Computed values

Crystal, Symmetry, Case, Functional, Computed min. direct gap [eV], experiment
Cd₅Se₃Te₂, "R3m, No. 160", "(0 1 0) surface plane, 4.4 Å thick", AM05, 2.242, "CdSe0.6Te0.4 (hexagonal, P63mc): band gap 1.55 eV (film, optical absorption)"
Cd₄HgS₃Se₂, "R3m, No. 160", "(0 1 0) surface plane, 4.2 Å thick", vdW-DF2, 1.899, -